First-principles data

formula; space group; system; theory; remark; result; measured
MgAu2TiGe2; R3m; Sb substituting for Ge (4-fold site), 12.5% Sb; PBEsol; -; "lattice parameter along the a axis 4.300 Å; unit cell dimension c 21.52 Å; mean dopant–neighbour distance over the 4 closest atoms 2.714 Å; relative variation of the volume per atom 1.865 %"; -
orthorhombic ZnCdSiS4; Imma; -; PET-MAD-S 1.6+D3(BJ) (machine-learned potential); -; volume 19.1 Å3/atom; -
rhombohedral ordered Mg0.5Cd0.5S; R-3m; neutral missing S atom, 28-atom host supercell, chemical potentials taken from the elemental phases; PBE; -; defect formation energy 2.32 eV; -
trigonal ordered Sr0.75Ca0.25Mg2; P3m1; -; PBEsol; -; "density of states within about 0.4 eV of the Fermi energy 0.725 states/eV per atom; mixing enthalpy with respect to P63/mmc CaMg2 and P63/mmc SrMg2 2.407 meV atom⁻¹"; -
wurtzite AlP; P63mc; (10-10) surface, 16.7 Å film; PBEsol; -; valence band maximum below the vacuum level 5.69 eV; -
1T-PtSe2; P-3m1; ultrathin sheet, 3-layer slab; MS2; doubtful: so small a gap may close between the k-points; calculated energy band gap 0.02 eV; PtSe2 (1T monolayer, P-3m1): band gap = 1.79 eV (monolayer, film, scanning tunneling spectroscopy)
monoclinic TeSe11; C2; -; rVV10; -; formation enthalpy 0.00 eV per atom; -
ScZnInO4; R3m; -; SevenNet-0 (machine-learned potential); -; volume 13.1 Å3/atom; -
anti-Th3P4-type La4Sb3; -; Bi substitutional on Sb, 1 of 12 replaced; LDA; -; density of states within about 0.4 eV of the Fermi energy 0.855 states/eV per atom; -
monoclinic ordered W0.5Mo0.5Se2; C2/m; -; PBE+D3(BJ); -; calculated energy band gap 0.79 eV; W0.5Mo0.5Se2 (monolayer, P63/mmc): optical gap = 1.57 eV (monolayer, 300 K, photoluminescence)
hexagonal MoSiC2; P63mc; neutral Cu at an interstitial site, 32-atom simulation cell; LDA; -; density of states within about 0.4 eV of the Fermi energy 0.425 states/eV per atom; -
orthorhombic RhGe(100) surface; -; 8.6 Å thick layer; PBE; -; surface formation energy 1.89 J m-2; -
hexagonal ordered In0.5Ga0.5S0.5Se0.5; P63mc; -; MACE-MPA-0+D3(BJ) (machine-learned potential); without LO-TO splitting; maximum zone-center phonon frequency (no LO-TO splitting) 286 1/cm; -
hexagonal AlZr2N; P63/mmc; -; r2SCAN; -; density of states within about 0.4 eV of the Fermi energy 0.363 states/eV per atom; -
YN; -; (001)-cut slab, thickness ≈ 7 Å, Gd substituted for the outermost Y; PBEsol+U; -; magnetic moment 2.33 μ_B/atom; -
trigonal ordered Sn0.375Ge0.625; P3m1; In substitutional on Sn (site 2 of 6), 5.56% In-doped; rSCAN; -; calculated HOMO-LUMO gap 0.000 eV; -
monoclinic ordered GeAs0.5P0.5; Cm; -; revPBE+D3(BJ); -; electron effective mass 0.12 mₑ; -
monoclinic NiPt2Pd3SiGe2; Pm; -; r2SCAN; -; "density ρ 12.04 g/cm^3; mean nearest-neighbor separation 2.420 Å; lattice parameter along the a axis 6.428 Å; lattice parameter b 3.581 Å; unit cell dimension c 6.476 Å; lattice parameter β (conventional cell) 119.5 degrees"; -
monoclinic ordered Ge1.5Si1.5N4; C2; -; PBEsol; -; "lattice parameter along the a axis 9.399 Å; lattice parameter b 6.664 Å; unit cell dimension c 6.600 Å"; -
CsLuS2; R-3m; -; r2SCAN; -; formation enthalpy -2.09 eV per atom; -
tetragonal InAgSe2(100) surface; P4/nmm; 7.9 Å thick layer; r2SCAN; -; E_vac − E_CBM 4.66 eV; -
wurtzite AlN(11-20) surface; -; 7.8 Å thick layer; PBEsol; -; valence band maximum below the vacuum level 5.73 eV; AlN (P63mc): ionisation energy = 9.5 eV (air-exposed epitaxial film, unchanged after sputter and anneal, synchrotron ARUPS)
hexagonal MoNbS2Se2; P-6m2; neutral Se-on-Mo antisite defect, 24-atom host supercell, chemical potentials taken from the elemental phases; optB88-vdW; doubtful: it includes the strain energy of another functional's geometry; defect formation energy 5.09 eV; -
In2GaAlN4; P21; Fe substituting for Ga, 1 in 4; PBEsol; -; "total magnetization of the cell 5 Bohr magnetons; maximum site-projected spin moment 3.368 Bohr magnetons"; -